Simulation summary

## trigonal ErRb3P2O8 (P-3m1)
SevenNet-0 (machine-learned potential) results
E_f: -2.6 eV per atom

## orthorhombic La-Sc-Ni compound LaScNi10 (Pmmm)
r2SCAN+rVV10 results
D(E) averaged from about 0.4 eV below to about 0.4 eV above E_F: 0.895 states/eV per atom
electron spin polarization in an energy window around E_F: -50.67 %
maximum atom-resolved spin moment: 0.530 μB

## tetragonal Ta-Mn-Ru compound Ta3MnRu2(110) surface (P4/mmm), 4.3-Å-thick slab
PBEsol results
electron work function: 4.5 eV

## rhombohedral YHI2 (R3m)
HSE06+D3(BJ) results
directionally averaged hole effective mass (harmonic mean): 1.189 m0
Voigt–Reuss–Hill shear modulus: 21.41 GPa
Young's modulus E in the Hill approximation: 52.48 GPa
ν_VRH: 0.226

## tetragonal Al2InP2Sb(100) surface (I-4m2), 8.2-Å-thick slab
PBEsol results
ionization energy: 4.9 eV

## Nb4AlGeC2 (P-6m2), (11-20) surface, 4.7 Å film
r2SCAN+D3(BJ)-ATM results
electron work function: 3.9 eV

## monoclinic ordered Cd0.5Zn0.5In2O4 (C2/m), neutral native Zn interstitial (Zn_i), simulation box of 28 atoms
PBEsol results
calculated energy gap between occupied and unoccupied states: 0.000 eV

## orthorhombic nickel copper oxide (NiCu3O6) (Cmmm), substitutional N impurity at the O site (N_O) (4-fold site), 1 in every 18 substituted
r2SCAN results
remark: doubtful: the cell's symmetry or starting geometry may have kept it from a lower structure
substitution energy E_sub: 3.4 eV

## tetragonal W-Cr compound W8Cr(100) surface (I4/mmm), 9.4-Å-thick slab
HISS results
D(E) averaged from about 0.2 eV below to about 0.2 eV above E_F: 0.526 states/eV per atom

## hexagonal potassium strontium antimonide (KSrSb) (P6_3/mmc), (10-10) surface, 15.0-Å-thick slab
SCAN+rVV10 results
calculated energy gap: 0.0 eV

## Pb3ZrTi2O9 (Pm), N substituting for O (site 8 of 9), 5.56% N
TPSS results
net spin magnetic moment per cell: 1 μB
maximum atom-resolved spin moment: 0.476 μB

## monoclinic rubidium niobium sulfide (RbNbS3) (Cm), substitutional Bi impurity at the S site (Bi_S) (site 3 of 4), 1 in every 18 substituted
HSE06 results
calculated energy gap between occupied and unoccupied states: 0.982 eV
net spin magnetic moment per cell: 1 μB
maximum atom-resolved spin moment: 0.377 μB

## B1 silver monochloride
HSE06 results
calculated largest E_g near the Fermi energy: 2.447 eV
calculated energy gap between occupied and unoccupied states: 2.447 eV
expt.: band gap = 3.0 eV

## tetragonal Ba-Rh compound Ba2Rh (P4_2/mnm)
PBEsol results
D(E) averaged from about 0.4 eV below to about 0.4 eV above E_F: 0.843 states/eV per atom

## luzonite (Cu3AsS4), substitutional Se impurity at the As site (Se_As), 1 in every 4 substituted
PBEsol results
D(E) averaged from about 0.4 eV below to about 0.4 eV above E_F: 0.334 states/eV per atom

## tetragonal La-Pt-Ga compound LaPtGa3(100) surface (I4mm), 10.8-Å-thick slab
r2SCAN results
electron work function: 4.0 eV